Within GGA-PBE, Pt4Ru (I4/mmm, no. 139) (-0.75% (001) biaxial strain) (remark: doubtful) is found to have a density of electronic states g(E) within roughly 0.2 eV on either side of the Fermi level of 1.229 states/eV per atom and an energy difference ΔE with respect to the unstrained lattice of 1.860 meV atom⁻¹.
A freestanding sheet of Sb2Se2Te (ε_biax = +3% in plane) was studied in r²SCAN (remark: doubtful), where its energy difference ΔE with respect to the unstrained lattice equals 13.75 meV atom⁻¹.
As4GaIn4N (I4mm, no. 107) was studied in r²SCAN (remark: doubtful), where its density of electronic states g(E) within roughly 0.2 eV on either side of the Fermi level equals 0.395 states/eV per atom.
RbZn2BO3Br2 (R32) was studied in AM05, where its theoretical minimum vertical band gap equals 4.052 eV. When it is measured, the optical gap is 5.79 eV (UV absorption edge).
I6Li2Pd (I4/mmm, no. 139) was studied in HSE03, where its theoretical minimum vertical band gap equals 0.912 eV.
10H-CSi (P3m1, no. 156) (under uniaxial strain of -3.6% in the [0001] direction) was studied in PBE+D3(BJ), where its theoretical minimum vertical band gap equals 3.140 eV. Experiment gives unstrained CSi (3C, F-43m) a smallest direct gap of 6.0 eV (298 K).
A freestanding sheet of HgPbSe2 (ε_biax = +0.75% in plane) was studied in PET-MAD-S 1.6 (machine-learned potential), where its energy difference ΔE with respect to the unstrained lattice equals 0.862 meV atom⁻¹ and its average in-plane stress (tensile positive) equals 0.449 N/m.
AsS3Tl3 (R3m, no. 160) (+2% (11-20) biaxial strain) was studied in rSCAN, where its reciprocal of the direction-averaged inverse hole effective mass equals 0.498 mₑ.